LAK predicts that Hf2SiGeO8 (#44) has a formation energy from the elements of -3.02 eV atom⁻¹. MACE-MPA-0 (machine-learned potential) predicts that Mn3SnC (#221) has a formation energy from the elements of -0.10 eV atom⁻¹. r2SCAN+SOC gives CdZnTe2 (P-4m2) (remark: doubtful: it includes the strain energy of another functional's geometry) a formation energy from the elements of -0.54 eV atom⁻¹. PBEsol gives HfSiO4 (F-43m) a formation energy from the elements of -3.10 eV atom⁻¹. Experiment gives HfSiO4 (I41/amd) a formation enthalpy of -2050 kJ/mol (powder, 298 K, drop solution calorimetry). PBEsol gives TaCu (#12) a formation energy from the elements of 0.25 eV atom⁻¹. optB88-vdW gives CuAl3 (#12) a formation energy from the elements of -0.06 eV atom⁻¹. PBEsol gives CsSn2AsBr2 (P-6m2) a formation energy from the elements of -0.77 eV atom⁻¹. r2SCAN+rVV10 predicts that Re2Se4Cl5 (#1) has a formation energy from the elements of -0.45 eV atom⁻¹. PBE+D3(BJ) gives V4S3Se2Te3 (#156) a formation energy from the elements of -0.62 eV atom⁻¹. PBE gives TaNbSb2 (#44) a formation energy from the elements of 0.00 eV atom⁻¹. PBE gives LaMoP3 (#40) (remark: doubtful: it relaxed to a cell whose proportions differ from the given one's by over 8%) a formation energy from the elements of -0.45 eV atom⁻¹. MACE-MPA-0 (machine-learned potential) gives MgPbO2 (#99) (remark: doubtful: it includes the strain energy of another functional's geometry) a formation energy from the elements of -1.80 eV atom⁻¹. PBE predicts that IrCoSi2 (#4) has a formation energy from the elements of -0.57 eV atom⁻¹. r2SCAN predicts that Fe4Pt (#166) (remark: doubtful: it includes the strain energy of another functional's geometry) has a formation energy from the elements of -0.17 eV atom⁻¹. r2SCAN gives MgO (magnesia) (#166) (remark: doubtful: it includes the strain energy of another functional's geometry) a formation energy from the elements of -2.97 eV atom⁻¹. As measured, MgO (fcc, Fm-3m) has a formation enthalpy of -143.84 kcal/mol, or -3.1188 eV/atom (298 K). MACE-MPA-0 (machine-learned potential) gives BaSrAs (#44) a formation energy from the elements of -0.81 eV atom⁻¹. PBE gives BaPbZrHfO6 (P4mm) a formation energy from the elements of -2.92 eV atom⁻¹. MACE-MPA-0 (machine-learned potential) predicts that Mg3SnO4 (#65) has a formation energy from the elements of -2.17 eV atom⁻¹. SCAN predicts that delta-tungsten mononitride (remark: doubtful: it includes the strain energy of another functional's geometry) has a formation energy from the elements of -0.05 eV atom⁻¹. Experiment gives it a formation enthalpy of -24.5 kJ/mol (δ, WC-type, 298 K). optB88-vdW gives ZrHfSi2 (#47) (remark: doubtful: it includes the strain energy of another functional's geometry) a formation energy from the elements of -0.43 eV atom⁻¹. PET-OMat-S (machine-learned potential) gives SnC6 (P6/mmm) (remark: doubtful: it relaxed to a cell whose proportions differ from the given one's by over 8%) a formation energy from the elements of 0.21 eV atom⁻¹. r2SCAN predicts that PbSiC2 (#160) (remark: doubtful: it includes the strain energy of another functional's geometry) has a formation energy from the elements of 0.75 eV atom⁻¹. LDA predicts that GeSiO4 (#186) (remark: doubtful: it includes the strain energy of another functional's geometry) has a formation energy from the elements of -2.43 eV atom⁻¹. PET-OMat-S (machine-learned potential) predicts that LiLu4AlS8 (F-43m) has a formation energy from the elements of -1.81 eV atom⁻¹. r2SCAN predicts that In2GaBi3 (#44) (remark: doubtful: it includes the strain energy of another functional's geometry) has a formation energy from the elements of -0.04 eV atom⁻¹. LDA predicts that BaCaHf2O6 (#123) has a formation energy from the elements of -3.63 eV atom⁻¹. PBE gives TiNbO4 (#44) a formation energy from the elements of -2.77 eV atom⁻¹. r2SCAN predicts that CuGaS2 (R3m) has a formation energy from the elements of -0.55 eV atom⁻¹. PBEsol predicts that HgZn3S4 (#156) has a formation energy from the elements of -0.63 eV atom⁻¹. WC gives Ba2ZnH6 (I4/mmm) (remark: doubtful: it includes the strain energy of another functional's geometry) a formation energy from the elements of -0.43 eV atom⁻¹. LDA predicts that SnGeO2S2 (#65) has a formation energy from the elements of -0.95 eV atom⁻¹. optB88-vdW predicts that Ge2BiSbTe5 (#160) has a formation energy from the elements of -0.14 eV atom⁻¹.